Simulation summary

formula & symmetry & system & functional & remark & result & experimental value \\
\hline
ordered W$_{2.5}$Mo$_{0.5}$Al & P$\bar{4}$m2 & - & HSE06 hybrid DFT & - & ΔE$_f$ -0.09 eV/atom & - \\
In$_3$Al$_2$P$_2$As$_3$ & Imm2 & under +4.5% shear between [100] and [001] & r2SCAN meta-GGA & - & wavenumber of the lowest-lying optical phonon at the Brillouin zone centre (negative if imaginary) 48.17 cm-1 & - \\
Ga4AlP2As3 & R3m & - & GGA-PBEsol & - & ΔE$_f$ -0.38 eV/atom & - \\
KBaSb & F$\bar{4}$3m & - & r2SCAN meta-GGA & without LO-TO splitting & highest-frequency Γ mode without LO–TO splitting 118 cm-1 & - \\
α-B & R-3m & +2.25% uniaxial strain along [11-20], other dimensions held & r2SCAN meta-GGA & - & ε$_s$ 9.2 & unstrained B (β-rhombohedral, R-3m): static permittivity 10.6 (DC) \\
CaAlF$_6$ & Fm$\bar{3}$m & -0.75% axial strain in the [111] direction & GGA-PBEsol & - & volume per atom 16.4 Å³/atom & - \\
Cs$_2$K$_2$OAt$_2$ & I4/mmm & same cell size and shape as Cs$_2$Rb$_2$OAt$_2$ & HSE06 hybrid DFT & without LO-TO splitting & highest-frequency Γ mode without LO–TO splitting 282 cm-1 & - \\
KLiSe & P4/nmm & - & PET-OMAD-S (machine-learned potential) & without LO-TO splitting & highest-frequency Γ mode without LO–TO splitting 362 cm-1 & - \\
HfAl$_2$ & P6/mmm & - & GGA-PBEsol & - & wavenumber of the lowest-lying optical phonon at the Brillouin zone centre (negative if imaginary) 141.8 cm-1 & - \\
YLu$_3$C$_2$F$_4$ & Cm & - & PET-MAD-S 1.6 (machine-learned potential) & without LO-TO splitting & highest-frequency Γ mode without LO–TO splitting 596 cm-1 & - \\
zinc-blende BP & F-43m & -2% uniaxial strain along [110] & r2SCAN+D3(BJ)-ATM & without LO-TO splitting & highest-frequency Γ mode without LO–TO splitting 850 cm-1 & unstrained BP (zinc blende, F-43m): highest zone-centre phonon 794 cm⁻¹ (300 K, Raman scattering) \\
vacancy-ordered double perovskite Cs2ZrBr6 & Fm-3m & - & r2SCAN meta-GGA & - & volume per atom 36.9 Å³/atom & - \\
3R-gallium monoselenide & - & +2.4% axial strain in the [1$\bar{1}$00] direction & rev-vdW-DF2 & - & strain energy 3.560 meV atom⁻¹; uniaxial stress σ (positive in tension) 1.899 GPa & - \\
Pb$_3$C$_2$Ge & Cm & - & r2SCAN meta-GGA & - & computed electronic band gap 0.00 eV & - \\
MnCr$_2$CuN & P4/mmm & - & PBEsol+SOC & doubtful & density of states within about 0.2 eV of the Fermi energy 1.056 states/eV per atom; largest local spin magnetic moment μ$_{spin}$ 2.979 μ_B; max. abs. orbital moment on a single atom 0.005 μ_B & - \\
TaCoNiCu & Pmmm & same cell size and shape as TaRuNiCu & r2SCAN meta-GGA & - & net magnetic moment μ 0.00 Bohr magnetons per atom & - \\
Ca$_2$Sn$_3$O$_8$ & C2/m & at a pressure of 15 GPa & DFT-LDA & - & computed electronic band gap 3.04 eV & - \\
NaBaYWO$_6$ & F$\bar{4}$3m & - & vdW-DF2 & - & volume per atom 15.2 Å³/atom & - \\
Cd$_2$Ge$_2$As$_3$P & C2 & - & HISS & - & volume per atom 24.1 Å³/atom & - \\
In$_3$Al$_4$P$_4$As$_3$ & R3m & at a pressure of 2 GPa & DD-r2SCANH & - & computed electronic band gap 1.72 eV & - \\
TaCo$_5$ & Cmmm & - & r2SCAN meta-GGA & - & net magnetic moment μ 1.07 Bohr magnetons per atom & - \\
EuAgBi & P6$_3$mc & - & GGA-PBEsol & - & spin polarization near E$_F$ 97.86 %; largest local spin magnetic moment μ$_{spin}$ 6.873 μ_B & - \\
YAg2Si2 & I4/mmm & - & GGA-PBEsol & - & wavenumber of the lowest-lying optical phonon at the Brillouin zone centre (negative if imaginary) 95.16 cm-1; basal-plane resistivity due to electron-phonon scattering at 300 K 10.63 μΩ cm; phonon-limited resistivity along the c axis at 300 K 11.95 μΩ cm; electron-phonon coupling strength λ 0.183; conduction-electron mean free path at 300 K 19.98 nm & - \\
Ag$_3$AuSe$_2$ & R32 & - & GGA-PBEsol & - & density of states within about 0.2 eV of the Fermi energy 0.066 states/eV per atom; Hill shear modulus 11.09 GPa; E$_{Hill}$ 31.60 GPa; C$_{11}$ 72.27 GPa; C$_{12}$ 58.30 GPa; C$_{13}$ 58.40 GPa & - \\
Al$_2$Se$_3$ (dialuminum triselenide) & Cc & - & r2SCAN meta-GGA & - & cell parameter a 11.82 Å; b lattice parameter 6.776 Å; c-axis length 7.392 Å; mass density 3.811 g/cm^3; average distance from each atom to its closest neighbor 2.360 Å; lattice parameter β (conventional cell) 121.1 ° & density 3.91 g/cm³ (monoclinic) \\
Cs$_4$IF$_3$ & Pm$\bar{3}$m & - & GGA-PBEsol & - & hole eff. mass (directional harmonic avg.) 0.706 m₀; Hill shear modulus 7.11 GPa; E$_{Hill}$ 18.40 GPa; highest Γ-point phonon frequency of the simulation cell 147.9 cm-1; Poisson's ratio (Hill) 0.293; longitudinal wave velocity of the polycrystalline aggregate 2.499 km s⁻¹ & - \\
A15 Nb$_3$Ir & - & ε$_{biax}$ = +0.5% in the (001) plane & r2SCAN+SOC & - & density of states within about 0.2 eV of the Fermi energy 0.570 states/eV per atom; strain energy 1.309 meV atom⁻¹; ⟨σ$_∥$⟩ (tension positive) 2.472 GPa & - \\
CdZn$_3$Hg$_2$S$_5$Se & Cm & ε$_{biax}$ = +3.6% in the (001) plane & HSE06 hybrid DFT & - & volume per atom 24.2 Å³/atom & - \\
Nb$_3$Ru & Fm$\bar{3}$m & - & DFT-LDA & - & density of states within about 0.2 eV of the Fermi energy 0.532 states/eV per atom; average Fermi velocity 5.656 10⁵ m/s & - \\
SrSb$_2$SnO$_6$ & R3 & at a pressure of 4 GPa & PET-MAD-S 1.6 (machine-learned potential) & - & volume per atom 14.7 Å³/atom & - \\
Cu2Sb-type MnAlGe & P4/nmm & +2% uniaxial strain along [001], other dimensions held & SevenNet-0 (machine-learned potential) & without LO-TO splitting & highest-frequency Γ mode without LO–TO splitting 286 cm-1 & - \\
Li$_2$B & R$\bar{3}$m & - & GGA-PBEsol & - & density of states within about 0.2 eV of the Fermi energy 0.261 states/eV per atom; orientationally averaged unscreened plasma frequency 4.925 eV; unscreened plasma energy in the basal plane 5.658 eV; bare c-axis plasma frequency ω$_p$,c 2.957 eV; orientation-averaged ρλ product 14.53 10⁻¹⁶ Ω m²; resistivity–mean free path product in the basal plane 11.23 10⁻¹⁶ Ω m² & - \\